Computed values

NbWO5 (space group I4mm, No. 107), at 6 GPa by PBEsol → calculated VBM–CBM gap 0.00 eV
SrAl2Si2 (space group P-3m1, No. 164), +3% biaxial strain in the (0001) plane by PBEsol → calculated VBM–CBM gap 0.00 eV
WSiC2 (space group P63mc) by PBE → calculated VBM–CBM gap 0.00 eV
Ca2SnGeF8 (space group P4mm) by HSE06@PBE → calculated VBM–CBM gap 4.69 eV
thortveitite-type Cd2As2O7 by PBEsol → calculated VBM–CBM gap 1.76 eV
LuIn2Ga (space group P4/mmm, No. 123) by r2SCAN → calculated VBM–CBM gap 0.00 eV
In3GaTeSe3 (space group P3m1), +2.4% biaxial strain in the (0001) plane by r2SCAN+D4 (remark: doubtful: the gap is so narrow that the bands may be crossed or inverted) → calculated VBM–CBM gap 0.14 eV
LiGaSTe (space group P3m1, No. 156) by PBE → calculated VBM–CBM gap 0.00 eV
CuGaBr4, isolated sheet, +4% biaxial strain in its plane by HSE06 → calculated VBM–CBM gap 1.84 eV
BaMnSb2 (space group I4/mmm, No. 139), at 2 GPa by PBE+U → calculated VBM–CBM gap 0.00 eV
PbSnO3 (space group P4mm, No. 99) by LDA → calculated VBM–CBM gap 0.91 eV; vs measured: PbSnO3 (Fd-3m): band gap 2.8 eV (powder, UV-vis diffuse reflectance)
HfSi5C6 (space group P3m1, No. 156) by GW (G0W0 from PBEsol) → calculated VBM–CBM gap 1.77 eV
Y2O3 (space group P21/m, No. 11), -0.75% biaxial strain in the (010) plane by PBE0@PBE → calculated VBM–CBM gap 5.28 eV; vs measured: unstrained Y2O3 (Ia-3): band gap 5.6 eV (approximate value)
TiMoN2 (space group P-6m2, No. 187), -0.8% biaxial strain in the (0001) plane by LAK → calculated VBM–CBM gap 0.00 eV
B1 AlN, +2.4% shear strain between [001] and [110] by PBEsol+D3 → calculated VBM–CBM gap 4.19 eV; vs measured: unstrained AlN (phase not stated): band gap 6.2 eV (extrapolated to 0 K, Varshni fit)
BaSO3 (space group P21/m, No. 11) by PBEsol → calculated VBM–CBM gap 4.25 eV
Si3P4 (space group P63/m, No. 176), at 2 GPa by mBJ → calculated VBM–CBM gap 0.44 eV
CuP2 (space group P21/c, No. 14), +2.4% uniaxial strain along [010], other dimensions held by PBEsol → calculated VBM–CBM gap 0.76 eV; vs measured: unstrained CuP2 (P21/c): band gap 1.51 eV (optical absorption edge at room temperature)
Co2ZrSi2 (space group I4/mmm, No. 139), -1% biaxial strain in the (001) plane by r2SCAN → calculated VBM–CBM gap 0.00 eV
RuSe2 (space group Pnnm, No. 58) by GW (G0W0 from PBE) → calculated VBM–CBM gap 0.61 eV; vs measured: RuSe2 (Pa-3): band gap 0.9 eV
CoCl2, isolated sheet by HSE06 → calculated VBM–CBM gap 4.13 eV
In2GaPSb2 (space group I-4m2), +2% uniaxial strain along [001] by PBE0 → calculated VBM–CBM gap 0.92 eV
InGa3Se3S (space group P3m1), +1.2% biaxial strain in the (0001) plane by HSE06@PBE → calculated VBM–CBM gap 1.23 eV
PbGeSiN4 (space group Pm) by PBE0@PBE → calculated VBM–CBM gap 2.27 eV